TiN [P-6m2] (on the lattice of MoN) was studied in SevenNet-l3i5 (machine-learned potential), where its shear modulus (Hill average) equals 137.7 GPa, its Young's modulus (Hill average) equals 342.7 GPa, its elastic constant C11 equals 496.1 GPa, its elastic constant C12 equals 175.1 GPa, its elastic constant C13 equals -14.36 GPa and its elastic constant C33 equals 729.1 GPa. Measurements on unstrained TiN (Fm-3m) find a shear modulus of 176.2 GPa and a Young's modulus of 343 GPa.

PbTe [Fm-3m] (on the lattice of InTe) was studied in DFT-PBEsol, where its shear modulus (Hill average) equals 36.10 GPa, its Young's modulus (Hill average) equals 94.04 GPa, its elastic constant C11 equals 221.7 GPa, its elastic constant C12 equals 8.29 GPa and its elastic constant C44 equals 13.83 GPa. In experiments on unstrained PbTe (Fm-3m), the shear modulus is 22.6 GPa, the C11 is 108 GPa (303.2 K, measured by Houston et al.) and the C44 is 14.9 GPa (at 10 K). In experiments on unstrained PbTe (altaite, Fm-3m), the C12 is 7.7 GPa (298 K). In experiments on unstrained PbTe (cubic, Fm-3m), the Young's modulus is 56 GPa (polycrystal, 293 K, isotropic average from single-crystal data).

Within DFT (r2SCAN), RbInBiH [P3m1] is found to have a shear modulus (Hill average) of 12.97 GPa, a Young's modulus (Hill average) of 32.14 GPa, an elastic constant C11 of 54.08 GPa, an elastic constant C12 of 17.22 GPa and an elastic constant C13 of 10.48 GPa.

Within MACE-MPA-0 (machine-learned potential), Rh6NiCu [C2/m] is found to have a shear modulus (Hill average) of 108.8 GPa, a Young's modulus (Hill average) of 283.8 GPa, a Poisson's ratio (Hill average) of 0.305, a longitudinal speed of sound in a polycrystal of 5.848 km/s, a transverse speed of sound in a polycrystal of 3.100 km/s and an elastic Debye temperature of 432.5 K.

CsNa2As [Fm-3m, cubic] was studied in MACE-MPA-0 (machine-learned potential), where its shear modulus (Hill average) equals 5.09 GPa, its Young's modulus (Hill average) equals 14.15 GPa, its elastic constant C11 equals 39.52 GPa, its elastic constant C12 equals 12.43 GPa, its elastic constant C44 equals 2.27 GPa and its Poisson's ratio (Hill average) equals 0.390.

Within PET-OMat-S (machine-learned potential), Fe2Co7 [P-62m, hexagonal] is found to have a shear modulus (Hill average) of 57.30 GPa, a Young's modulus (Hill average) of 149.9 GPa, an elastic constant C11 of 248.5 GPa, an elastic constant C12 of 77.69 GPa, an elastic constant C13 of 57.27 GPa and an elastic constant C33 of 288.2 GPa.

Within Stillinger-Weber (force field), Cd2Zn3S2Se3 [Imm2, orthorhombic] is found to have a shear modulus (Hill average) of 29.62 GPa, a Young's modulus (Hill average) of 77.39 GPa, a Poisson's ratio (Hill average) of 0.306, a longitudinal speed of sound in a polycrystal of 4.552 km/s, a transverse speed of sound in a polycrystal of 2.405 km/s and an elastic Debye temperature of 279.8 K.

Within DFT-PBEsol, zirconium oxysulfide [P4/nmm, tetragonal] (in the UOS lattice) is found to have a shear modulus (Hill average) of 48.68 GPa, a Young's modulus (Hill average) of 122.6 GPa, an elastic constant C11 of 170.9 GPa, an elastic constant C12 of 68.12 GPa and an elastic constant C13 of 54.82 GPa.

C54H58Sn2 [P-1] was studied in rVV10, where its shear modulus (Hill average) equals 3.39 GPa, its Young's modulus (Hill average) equals 9.09 GPa and its Poisson's ratio (Hill average) equals 0.341.

α-Sn [Fd-3m] was studied in PET-OMat-S (machine-learned potential), where its shear modulus (Hill average) equals 17.57 GPa, its Young's modulus (Hill average) equals 44.93 GPa, its elastic constant C11 equals 48.68 GPa, its elastic constant C12 equals 26.44 GPa, its elastic constant C44 equals 23.87 GPa and its Poisson's ratio (Hill average) equals 0.279. As measured, it has a C11 of 69 GPa (semiconducting form), a C12 of 29.3 GPa (semiconducting form) and a C44 of 36.2 GPa (inelastic neutron scattering). As measured, Sn (I41/amd) has a shear modulus of 21 GPa and a Poisson's ratio of 0.36. As measured, Sn (tetragonal, I41/amd) has a Young's modulus of 54.3 GPa (polycrystal).

Within CHGNet 0.3.0 (machine-learned potential), PdB2SiO6 [R-3, rhombohedral] is found to have a shear modulus (Hill average) of 41.50 GPa, a Young's modulus (Hill average) of 114.9 GPa, an elastic constant C11 of 327.4 GPa, an elastic constant C12 of 157.2 GPa, an elastic constant C13 of 108.6 GPa and an elastic constant C33 of 181.1 GPa.

RbLiGeF6 [P312, trigonal] was studied in PET-MAD-S 1.6 (machine-learned potential), where its shear modulus (Hill average) equals 15.17 GPa, its Young's modulus (Hill average) equals 39.18 GPa, its elastic constant C11 equals 53.35 GPa, its elastic constant C12 equals 20.60 GPa, its elastic constant C13 equals 19.46 GPa and its elastic constant C33 equals 55.74 GPa.

FrK2AgAu2As2 [C2/m, monoclinic] was studied in PET-MAD-S 1.6+D3(BJ) (machine-learned potential), where its shear modulus (Hill average) equals 12.83 GPa, its Young's modulus (Hill average) equals 33.11 GPa, its Poisson's ratio (Hill average) equals 0.290, its longitudinal speed of sound in a polycrystal equals 2.518 km/s, its transverse speed of sound in a polycrystal equals 1.368 km/s and its elastic Debye temperature equals 148.2 K.

Within SevenNet-l3i5 (machine-learned potential), LaMn2 [Fd-3m, cubic] (remark: not the ground state) is found to have a shear modulus (Hill average) of 7.55 GPa, a Young's modulus (Hill average) of 22.08 GPa, an elastic constant C11 of 107.0 GPa, an elastic constant C12 of 91.75 GPa, an elastic constant C44 of 7.49 GPa and a Poisson's ratio (Hill average) of 0.462.

Within MACE-MPA-0 (machine-learned potential), CsAg2AuS2 [C2/c, monoclinic] is found to have a shear modulus (Hill average) of 5.55 GPa, a Young's modulus (Hill average) of 14.67 GPa, a Poisson's ratio (Hill average) of 0.322, a longitudinal speed of sound in a polycrystal of 2.014 km/s, a transverse speed of sound in a polycrystal of 1.032 km/s and an elastic Debye temperature of 108.0 K.

Within Stillinger-Weber (force field), Cd8SeS3Te4 [C2, monoclinic] is found to have a shear modulus (Hill average) of 26.37 GPa, a Young's modulus (Hill average) of 67.09 GPa, a Poisson's ratio (Hill average) of 0.272, a longitudinal speed of sound in a polycrystal of 3.885 km/s, a transverse speed of sound in a polycrystal of 2.174 km/s and an elastic Debye temperature of 233.2 K.

Ba2BiSbO2Te3 [Cm, monoclinic] was studied in MACE-MPA-0 (machine-learned potential), where its shear modulus (Hill average) equals 18.29 GPa, its Young's modulus (Hill average) equals 45.53 GPa, its Poisson's ratio (Hill average) equals 0.245, its longitudinal speed of sound in a polycrystal equals 2.980 km/s, its transverse speed of sound in a polycrystal equals 1.733 km/s and its elastic Debye temperature equals 182.4 K.

CsK3Cl8F4 [I4/mmm, tetragonal] was studied in PET-MAD-S 1.6 (machine-learned potential), where its shear modulus (Hill average) equals 5.99 GPa, its Young's modulus (Hill average) equals 16.49 GPa, its elastic constant C11 equals 33.84 GPa, its elastic constant C12 equals 14.71 GPa, its elastic constant C13 equals 6.16 GPa and its elastic constant C33 equals 90.45 GPa.

Within DFT (r2SCAN), magnesium oxide is found to have a shear modulus (Hill average) of 135.6 GPa, a Young's modulus (Hill average) of 321.9 GPa, an elastic constant C11 of 320.5 GPa, an elastic constant C12 of 96.36 GPa and an elastic constant C44 of 154.1 GPa. When MgO (Fm-3m) is measured, the shear modulus is 130 GPa, the Young's modulus is 300 GPa (rock-salt), the C11 is 289 GPa (rock-salt), the C12 is 96.4 GPa (cubic, single crystal) and the C44 is 156 GPa (300 K).

Pb4CdSe2Te3 [R3m, rhombohedral] was studied in MACE-MPA-0 (machine-learned potential), where its shear modulus (Hill average) equals 13.78 GPa, its Young's modulus (Hill average) equals 37.16 GPa, its elastic constant C11 equals 56.13 GPa, its elastic constant C12 equals 35.99 GPa, its elastic constant C13 equals 30.98 GPa and its elastic constant C33 equals 59.03 GPa.

Ti2TaRh [Ama2, orthorhombic] was studied in SevenNet-0 (machine-learned potential), where its shear modulus (Hill average) equals 29.97 GPa, its Young's modulus (Hill average) equals 85.37 GPa, its Poisson's ratio (Hill average) equals 0.424, its longitudinal speed of sound in a polycrystal equals 4.849 km/s, its transverse speed of sound in a polycrystal equals 1.757 km/s and its elastic Debye temperature equals 234.6 K.

Within PET-OMat-S (machine-learned potential), TiCr2RuC2 [P6_3/mmc, hexagonal] is found to have a shear modulus (Hill average) of 112.4 GPa, a Young's modulus (Hill average) of 294.8 GPa, an elastic constant C11 of 455.5 GPa, an elastic constant C12 of 161.6 GPa, an elastic constant C13 of 163.6 GPa and an elastic constant C33 of 456.3 GPa.

Within PET-OMat-S (machine-learned potential), ZrCrN2 [P-6, hexagonal] is found to have a shear modulus (Hill average) of 96.64 GPa, a Young's modulus (Hill average) of 249.7 GPa, an elastic constant C11 of 335.4 GPa, an elastic constant C12 of 165.0 GPa, an elastic constant C13 of 101.6 GPa and an elastic constant C33 of 391.3 GPa.

In5N3As2 [I4/mmm, tetragonal] was studied in PET-OMAD-S (machine-learned potential), where its shear modulus (Hill average) equals 26.70 GPa, its Young's modulus (Hill average) equals 72.38 GPa, its elastic constant C11 equals 137.6 GPa, its elastic constant C12 equals 68.69 GPa, its elastic constant C13 equals 65.84 GPa and its elastic constant C33 equals 92.53 GPa.